DFT results

DFT (LDA) run on Al₃NRh (Pm3̄m) finished: lowest optical phonon at the zone centre (negative if imaginary) = 102.7 cm⁻¹
rigid-ion Morse (force field) run on O₈SiSn₃ (R3̄) finished: bulk modulus = 248 GPa
MACE-MPA-0 (machine-learned potential) run on N₂OSiTi (Cm) (remark: without LO-TO splitting) finished: top optical phonon = 915 cm⁻¹
SCAN run on defect chalcopyrite CdAl2S4 (I-4) finished: calculated band gap = 3.4 eV [lab value: band gap = 4.2 eV (tetragonal, approximate)]
DFT-r2SCAN run on As₂In₃P (Pmm2), -1% biaxial strain in the (001) plane (remark: without LO-TO splitting) finished: top optical phonon = 325 cm⁻¹
PET-MAD-S 1.6 (machine-learned potential) run on Sn7C3Ge4 (R3m) (remark: without LO-TO splitting) finished: top optical phonon = 590 cm⁻¹
MACE-MPA-0 (machine-learned potential) run on CaSSe (Cc) finished: lowest optical phonon at the zone centre (negative if imaginary) = 35.13 cm⁻¹
DFT-PBEsol run on O₇Sc₂Ti₂ (Fd3̄m) (remark: without LO-TO splitting) finished: top optical phonon = 817 cm⁻¹
SevenNet-0 (machine-learned potential) run on O₆Sr₂TiZr (P4/mmm) finished: energy of formation = -3.2 eV per atom
DFT-PBE run on WO3 (P4/nmm) finished: bulk modulus = 153 GPa [lab value: WO3 (P21/c): bulk modulus = 27 GPa]
DFT-PBE run on AsFePd (P6̄2m) (remark: not the ground state) finished: volume = 15 Å³ per atom
DFT-PBE run on NaCa4AsO3 (P-6m2) finished: hole mass (harmonic mean over directions) = 2.411 m_e
DFT-PBEsol run on Ti3Sn (Pm-3m) finished: Poisson's ratio (Hill average) = 0.365
DFT-PBE run on BiLaReSb (I4/mmm) (remark: without LO-TO splitting) finished: top optical phonon = 162 cm⁻¹
PET-OMAD-S (machine-learned potential) run on GeO₆SiTi (P2), -1% uniaxial strain along [010] finished: volume = 17 Å³ per atom
DFT-PBE run on Sc2InBi3 (P-6m2) finished: density of states within about 0.2 eV of the Fermi level = 0.516 states/eV per atom
SevenNet-0 (machine-learned potential) run on Cu₅In₃O₄ (C2/m) finished: shear modulus (Hill average) = 9.95 GPa, Young's modulus (Hill average) = 28.34 GPa
DFT-PBEsol run on CIn₂Te (R3m), +1% biaxial strain in the (0001) plane finished: strain normal to the (0001) plane = -0.481 %
DFT-PBE run on L12 Ni3Mn (Pm-3m) finished: elastic constant C44 = 133.6 GPa, largest spin moment on one atom = 3.158 μB [lab value: ordered moment = 3.5 μB (for Mn, roughly)]
vdW-DF-cx run on AlGaIn₂O₆ (R3) (remark: doubtful: it includes the strain energy of another functional's geometry) finished: energy of formation = -2.2 eV per atom
PET-OMat-S (machine-learned potential) run on AsNiS (Immm) finished: energy of formation = -0.1 eV per atom
DFT (LDA) run on S₂Si (P3₁21) finished: calculated band gap = 2.0 eV
DFT-PBE run on MgO₈W₂Zn (P2) finished: static permittivity = 17
PET-MAD-S 1.6 (machine-learned potential) run on zinc-blende InP, +2.4% shear strain between [110] and [001] (remark: without LO-TO splitting) finished: top optical phonon = 295 cm⁻¹ [lab value: unstrained InP (zinc blende, F-43m): highest zone-centre phonon = 305 cm⁻¹ (single crystal, 300 K, Raman scattering)]